Computed values

IrRu2 [I4/mmm]; DFT-HSE06; calculated band gap Eg: 0.0 eV
Sc2Sn2O7 [C2/m]; sX-LDA; calculated band gap Eg: 4.4 eV
InTaO4 [Cmmm], under uniaxial strain of -1% in the [100] direction; DFT-r2SCAN; calculated band gap Eg: 3.0 eV
BaTiO3 [Amm2], sheared by +3% between the [010] and [001] axes; DFT-HSE06; calculated band gap Eg: 3.5 eV [experiment: unstrained BaTiO3 (P4mm): band gap = 3.1 eV (bulk)]
MgNb2Ir3 [P4/mmm]; r²SCAN+rVV10; calculated band gap Eg: 0.0 eV
Ta2O5 [Pmmn], +3% uniaxial strain along [010], other dimensions held; GW (G0W0@r²SCAN); calculated band gap Eg: 3.6 eV [experiment: unstrained Ta2O5 (phase not stated): band gap = 4.2 eV (300 K)]
AlPd3 [Pm-3m]; GW (G0W0@PBEsol); calculated band gap Eg: 0.0 eV
AlSeCl [P-1]; HISS; calculated band gap Eg: 4.9 eV
Cs2RbKF4 [P2/m]; PBEsol+D3(BJ); calculated band gap Eg: 5.7 eV
MgZn2O3 [P3m1]; DFT-HSE06; calculated band gap Eg: 3.0 eV [experiment: MgZn2O3 (alloy, P63mc): band gap = 3.99 eV (film, optical transmission)]
TiOsTe [F-43m], on the lattice of TiFeTe; DD-r²SCANH; calculated band gap Eg: 1.5 eV
Sc4La3BiO12 [P1], under biaxial strain of +2% in the (001) plane; r²SCAN+D3(BJ)-ATM; calculated band gap Eg: 3.9 eV
SnZr3CGe3 [P3m1]; HISS+SOC; calculated band gap Eg: 0.0 eV
AuAgSn [F-43m]; DFT (LDA); calculated band gap Eg: 0.0 eV
Ge3S2Se4 [P3m1]; r²SCAN+rVV10 (remark: doubtful: so small a gap may close between the k-points); calculated band gap Eg: 0.0 eV
In4BiSb3 [I4mm]; r²SCAN+D3(BJ); calculated band gap Eg: 0.0 eV
In3Ga2AsSb4 [R3m]; AM05; calculated band gap Eg: 0.0 eV
TaNiSi [F-43m], under 10 GPa pressure; HSE12s; calculated band gap Eg: 0.0 eV
ZrFe5 [F-43m]; DFT-HSE06; calculated band gap Eg: 0.0 eV
LaAlSeS [Pm]; DFT-HSE06; calculated band gap Eg: 0.7 eV
Rb2Ca2SbBi [P4mm], -3% uniaxial strain along [100]; r²SCAN+D4; calculated band gap Eg: 1.7 eV
Mg2SiO4 [Imma]; SCAN0; calculated band gap Eg: 7.0 eV [experiment: Mg2SiO4 (forsterite, Pnma): band gap = 8.8 eV (298 K, approximate value)]
Rb2LiIrF6 [Fm-3m]; DFT (LDA); calculated band gap Eg: 2.2 eV
BaIr [P63/mmc]; TM; calculated band gap Eg: 0.0 eV